Computed values

compound & space group & observed & theory & volume per atom [Å³ per atom] \\
\hline
Ni$_{4}$SrBa & No. 71 & - & HISS & 21 \\
Ge (germanium) & - & volume = 22.63 Å³/atom (298 K, diffraction) & SOGGA & 23 \\
In$_{2}$AuNi$_{2}$ & No. 156 & - & r2SCAN & 17 \\
YCuSnS₃ & P2₁/m, #11 & - & HSE06 & 22 \\
SiSn & R-3m & - & PET-OMat-S (machine-learned potential) & 28 \\
Si (silicon) & No. 65 & Si (Fd-3m): volume = 20.02 Å³/atom (diffraction) & r2SCAN & 15 \\
IrGe$_{2}$ & No. 191 & - & PET-OMat-S (machine-learned potential) & 16 \\
HfTeHBr & Cm & - & r²SCAN+rVV10 & 21 \\